Calculated properties

[GGA-PBE] stishovite (O2Si), (001) surface plane, t_film = 8.1 Å: computed bandgap energy = 2.40 eV [observed: bulk O2Si (P42/mnm): optical gap = 8.75 eV (single crystal, 290 K, optical absorption threshold)]
[GGA-PBEsol] Al2GaInO6 (Cm, monoclinic): computed bandgap energy = 2.78 eV
[PBE0@PBE] HfO4Zr (Pmmn, orthorhombic), (010) surface plane, t_film = 3.5 Å: computed bandgap energy = 6.24 eV
[GGA-PBE] Ba3Bi2Sr (Immm, orthorhombic), (100) surface plane, t_film = 8.0 Å: computed bandgap energy = 0.00 eV
[HSE] Br3Cr, two-dimensional (2D) nanosheet: computed bandgap energy = 3.04 eV
[GGA-PBE] RuNi2Si6 (Immm): computed bandgap energy = 0.00 eV
[HSE06@PBE] Li2NbO6Ta (R3, rhombohedral): computed bandgap energy = 6.05 eV
[GGA-PBEsol] BiIn, film, in (100) orientation,, thickness of about 7 Å, with substitution of the outermost Bi by Sb: computed bandgap energy = 0.00 eV